Crystal, Symmetry, System, Method, Result, experimental value
Cd5ZnTe3SSe2, "Cm, #8", -, Stillinger-Weber (force field), bulk modulus 51 GPa, -
KCuI2, "I-42d, #122", -, DFT-r2SCAN, mean electron mass 0.27 electron masses, -
YTaN2O, Fmm2, on the lattice of LaTaN2O, SCAN, calculated smallest direct gap 2.123 eV, "unstrained YTaN2O (alloy, Pnma): band gap = 2.1 eV (diffuse reflectance)"
ZnAl2GeN4, "Pm, #6", -, MS1, volume 10.9 Å³ per atom, -